Q: What does rVV10 give for Sc2Se2Te [#166]?
A: The crystal density is 4.635 g cm⁻³, the avg. NN distance rNN is 2.725 Å, the lattice parameter a is 4.012 Å, the c is 28.95 Å and the average distance from the Sc site to its 6 nearest neighbors is 2.853 Å.

Q: What does MACE-MPA-0 (machine-learned potential) give for LaRh2InSn [#107]?
A: The V/N is 22.9 Å^3/atom.

Q: What does DFT-PBEsol give for Al3V2As3 [#155] (spins ferromagnetic)?
A: The magnetization M is 0.28 μ_B/atom.

Task: estimate the DFT-PBEsol result for VSi4C5 [#44].
Answer: heat of formation -0.06 eV atom⁻¹

Q: What does DFT (LDA) give for AgCuPdSn [#216]?
A: The heat of formation is -0.15 eV atom⁻¹.

Q: What does DFT-PBE give for Ti3TaNb4Ru8 [#99]?
A: The V/N is 15.4 Å^3/atom.

Q: What does DFT-PBE give for Sn3Se2Te [#164] (+0.75% biaxial strain in the (0001) plane)?
A: The softest optical mode frequency at q = 0 (negative if unstable) is -48.69 1/cm.

Q: What does DFT-r2SCAN give for ordered Ga0.5Al0.5Sb [#12] (-2% biaxial strain in the (001) plane) (remark: doubtful: the k-mesh, or the interpolation on it, may be too coarse)?
A: The density of states N(E) averaged over approximately EF ± 0.2 eV is 0.323 states/eV per atom and the average band velocity magnitude at EF is 10.43 10⁵ m/s.

Task: estimate the revPBE result for AuAg3In2 [#187].
Answer: density of states N(E) averaged over approximately EF ± 0.2 eV 0.229 states/eV per atom

Q: What does PET-OMat-S (machine-learned potential) give for ordered Cd0.5Zn0.5Se0.5Te0.5 [#160]?
A: The V/N is 29.7 Å^3/atom.

Q: What does DFT-PBE give for alpha-quartz BeF2 [P3121]?
A: The V/N is 12.0 Å^3/atom.
When it is measured, the volume is 11.21 Å³/atom (100 K, diffraction).

Task: estimate the DFT-PBEsol result for Y6ScGaN8 [C2/m] (+1.5% uniaxial strain along [010]).
Answer: strain energy Es 2.412 meV atom⁻¹ and longitudinal stress in uniaxial tension (+) or compression (−) 3.929 GPa

Task: estimate the DFT-PBE result for Ga2AlN3 [#8].
Answer: calculated VBM–CBM gap 2.24 eV
In experiments on Ga2AlN3 (alloy, P63mc), the band gap is 4.09 eV (film, photoluminescence peak).

Task: estimate the PET-MAD-S 1.6 (machine-learned potential) result for B3AlP3As [#156].
Answer: compression modulus 119 GPa

Q: What does WC give for CoNiAl2 [#10] (-0.75% biaxial strain in the (010) plane)?
A: The magnetization M is 0.14 μ_B/atom.

Q: What does PET-OMat-S+D3(BJ) (machine-learned potential) give for ordered ZnSe0.5Te0.5 [#156]?
A: The Hill shear modulus is 21.04 GPa, the Young's modulus (Voigt–Reuss–Hill average) is 55.90 GPa, the stiffness matrix element C11 is 85.21 GPa, the stiffness matrix element C12 is 44.42 GPa, the stiffness matrix element C13 is 30.31 GPa and the stiffness matrix element C33 is 107.8 GPa.

Task: estimate the HSEsol result for Mn2ZnS3 [#71] (+3% uniaxial strain along [001]) (remark: not the ground state).
Answer: magnetization M 1.67 μ_B/atom

Task: estimate the SevenNet-l3i5 (machine-learned potential) result for ordered Ga0.5InAl0.5O3 [#146].
Answer: softest optical mode frequency at q = 0 (negative if unstable) 135.0 1/cm

Q: What does DFT-PBEsol give for ordered SbP0.5As1.5Ga [#6]?
A: The average distance from the Sb site to its 4 nearest neighbors is 2.883 Å.

Task: estimate the MACE-MPA-0 (machine-learned potential) result for La2PbSnO6 [I4/m] (remark: without LO-TO splitting).
Answer: ω_max(Γ) 670 1/cm

Q: What does DFT-r2SCAN give for BaH2 [Fm-3m] (on the lattice of SrH2)?
A: The avg. NN distance rNN is 2.537 Å and the average distance from the Ba site to its 8 nearest neighbors is 2.537 Å.

Task: estimate the mBJ result for Rb2KAsF6 [#225].
Answer: hole conductivity effective mass (directional harmonic mean) 2.801 m₀

Q: What does rev-vdW-DF2 give for 3C-silicon carbide [#216]?
A: The me* is 0.30 m₀.
When it is measured, the electron mass is 0.31 m_e (zincblende).

Q: What does DFT-PBE give for In5Sn [#12] (+1.5% biaxial strain in the (010) plane)?
A: The V/N is 28.2 Å^3/atom.

Q: What does WC give for a sheet of ZrSSe (-1.6% biaxial strain in its plane)?
A: The IP is 5.62 eV.

Q: What does DFT (LDA) give for Li2Ni3F8 [#166]?
A: The magnetization M is 0.46 μ_B/atom.

Q: What does DFT-HSE06 give for tetragonal PbTiO3 [P4mm]?
A: The calculated VBM–CBM gap is 2.91 eV.

Q: What does TASK give for cubic cesium germanium tribromide [#221]?
A: The calculated VBM–CBM gap is 1.08 eV.

Task: estimate the DFT-PBEsol result for quartz (silica) [#152] (-2% biaxial strain in the (0001) plane).
Answer: V/N 12.4 Å^3/atom
Experimentally, unstrained SiO2 (P3221) has a volume of 12.56 Å³/atom (298 K, diffraction).

Q: What does PW91 give for Ag3Cu3Sn2 [#160]?
A: The density of states N(E) averaged over approximately EF ± 0.2 eV is 0.237 states/eV per atom.

Task: estimate the DFT-PBE result for Na4CoPd [#69].
Answer: lattice parameter a 4.472 Å, b 10.54 Å and c 23.25 Å

Task: estimate the DFT-PBEsol result for La2Co2O3Se2 [#139] (spins ferromagnetic).
Answer: lattice parameter a 3.987 Å, c 18.10 Å, crystal density 6.942 g cm⁻³ and avg. NN distance rNN 2.289 Å
When La2Co2O3Se2 (I4/mmm) is measured, a = 4.071, c = 18.425 Å (295 K, powder X-ray diffraction).